Calculated properties

When neutral antisite Si on the Pb sublattice in PbSiO$_{3}$ (#221) (supercell size: 40 atoms) is calculated with DFT (PBEsol), the mean outward relaxation of the nearest neighbours around the defect is -0.048 Å and the maximum atomic displacement in the host lattice is 0.048 Å.
We ran DFT (PBEsol) on ordered In$_{0.2}$Ga$_{0.8}$P (#44) and found that its calculated band-gap energy is 1.16 eV.
When cubic ScN (001) (4.5 Å thick film) is calculated with DFT (PBE), the conduction band minimum below the vacuum level is 2.85 eV.
We ran DFT (PBEsol) on ordered In$_{0.4}$Ga$_{0.2}$Al$_{0.4}$As (#8) and found that its calculated highest occupied to lowest unoccupied eigenvalue gap is 0.150 eV.
We ran DFT (PBEsol) on ordered Ba$_{0.5}$Sr$_{0.5}$F$_{2}$ (11$\bar{2}$0) (#166) (4.3 Å thick film) and found that its calculated E$_{g}$^dir is 5.817 eV.
When SnSi3 (P-4m2) is calculated with DFT (r2SCAN), the calculated largest E$_{g}$ near the Fermi energy is 0.384 eV and the calculated highest occupied to lowest unoccupied eigenvalue gap is 0.384 eV.
When YScO$_{3}$ (#148) is calculated with DFT (LDA), the mean atomic volume is 12.5 A^3/atom.
When a Mg substitutional on Ni (next to 3 As and 3 Se) in Ni$_{4}$As$_{3}$Se$_{5}$ (#146) (site fraction 1/8) is calculated with DFT (PBEsol), the substitution energy is 0.18 eV.
When L11 NiCu (10$\bar{1}$0) (5.0 Å thick film) is calculated with DFT (PBEsol), the γ$_{surf}$ is 2.35 J m-2.
We ran DFT (PBE) on La$_{2}$Ni$_{2}$In (101) (#127) (5.2 Å thick film) and found that its calculated band-gap energy is 0.00 eV. When bulk La2Ni2In (P4/mbm) is measured, the band gap is 0 eV (a metal, no gap).
We ran DFT (PBE) on neutral antisite Be on the Ni sublattice in Be$_{4}$NiSi (#216) (vs. pure elements, 24 atoms/cell) (remark: doubtful: it includes the strain energy of another functional's geometry) and found that its formation energy E$_{f}$ is 2.34 eV.
We ran DFT (PBEsol) on a Bi substitutional on Si (site 2 of 2) in CoSi (#146) (+1.6% biaxial strain in the (111) plane, 1/16 doping) and found that its lattice constant a is 6.302 Å, its length of lattice vector c is 7.713 Å, its mean distance between the dopant and its 13 nearest neighbours is 2.667 Å and its volume change per atom is 2.685 %.
When tetragonal HfO$_{2}$ is calculated with PW91 (remark: doubtful: it includes the strain energy of another functional's geometry), the formation energy per atom is -3.56 eV per atom. Experiment gives HfO2 (P21/c) a formation enthalpy of -1145 kJ/mol (298 K, Barin thermochemical tables).
We ran DFT (PBEsol) on the (110) surface of CoSi2 (P4/mmm) (7.6 Å film) and found that its magnetic moment is 0.00 Bohr magnetons per atom.
We ran DFT (PBE) on PtNiGe$_{2}$ (010) (#11) (5.4 Å thick film) (remark: doubtful: it includes the strain energy of another functional's geometry) and found that its γ$_{surf}$ is 1.29 J m-2.
We ran HSE06@PBE on the (110) surface of zinc-blende CdSe (F-43m) (6.6 Å film) and found that its calculated E$_{g}$^dir is 2.203 eV. When bulk CdSe (sphalerite, F-43m) is measured, the band gap is 1.7 eV (300 K, direct).
We ran DFT (PBEsol) on NbTiO$_{4}$ (100) (#65) (10.0 Å thick film) and found that its work function Φ is 4.78 eV.
When the neutral Li interstitial in ZrPtSi (#216) (vs. pure elements, 24 atoms/cell) is calculated with PET-OMat-S+D3(BJ) (machine-learned potential), the formation energy E$_{f}$ is -0.32 eV.
We ran DFT (PBEsol) on Au$_{2}$AgSn (11$\bar{2}$0) (#187) (4.2 Å thick film) and found that its mean density of states in a window of roughly ±0.2 eV centred on E$_{F}$ is 0.439 states/eV per atom.
We ran HSE06@PBE on SnGe$_{2}$O$_{6}$ (001) (#15) (5.3 Å thick film) and found that its ionization potential (IP) is 8.21 eV.
When Hf2Sn2Se3S5 (Cm) is calculated with PBE+D3(BJ), the lattice constant a is 13.03 Å, the lattice parameter b is 7.352 Å, the length of lattice vector c is 5.877 Å, the density is 5.857 g/cm^3, the avg. NN distance r$_{NN}$ is 2.582 Å and the β (conventional cell) is 92.48 deg.
We ran PET-OMat-S+D3(BJ) (machine-learned potential) on GeSi2N4 (Pm) and found that its formation energy per atom is -0.90 eV per atom.
When Na$_{3}$BS$_{3}$ (#15) is calculated with DFT (LDA), the formation energy per atom is -1.04 eV per atom.
We ran SevenNet-0 (machine-learned potential) on PbCdSSe (#160) and found that its lowest Γ-point phonon frequency excluding acoustic modes (imaginary reported as negative) is 30.22 cm⁻¹.
When LaGe2TaO8 (I-4m2) is calculated with r²SCAN+D3(BJ)-ATM, the average electron effective mass is 2.19 m0.
When a neutral Te monovacancy in a sheet of TiSTe (biaxial strain ε$_{∥}$ = +3%, cell size 36 atoms) is calculated with DFT (PBEsol), the thickness between the outermost atoms is 3.184 Å, the mean outward relaxation of the nearest neighbours around the defect is 0.301 Å and the maximum atomic displacement in the host lattice is 0.321 Å.
We ran PBE+D3 on a sheet of Sb2S3 (R-3m) (2 layers) and found that its cleavage energy E$_{cl}$ is 0.33 J m-2.
When Li2La2In11Ga (Fmm2) is calculated with DFT (PBEsol), the average distance from Ga to its 12 nearest neighbors is 3.186 Å.
When AuCu$_{5}$ (#10) is calculated with DFT (PBE), the shortest nearest-neighbor distance is 2.533 Å.
We ran rVV10 on ScHf$_{3}$ (10$\bar{1}$0) (#194) (11.1 Å thick film) and found that its work function Φ is 3.81 eV.
When Sc3Ga2N5 (C2/m) is calculated with DFT (PBEsol), the lattice constant a is 10.29 Å, the lattice parameter b is 3.109 Å, the length of lattice vector c is 7.541 Å, the density is 5.422 g/cm^3, the avg. NN distance r$_{NN}$ is 2.151 Å and the β (conventional cell) is 119.1 deg.
We ran PBE0 on ordered Ge$_{0.25}$Si$_{0.75}$ (#10) and found that its calculated largest E$_{g}$ near the Fermi energy is 1.748 eV and its calculated highest occupied to lowest unoccupied eigenvalue gap is 1.748 eV.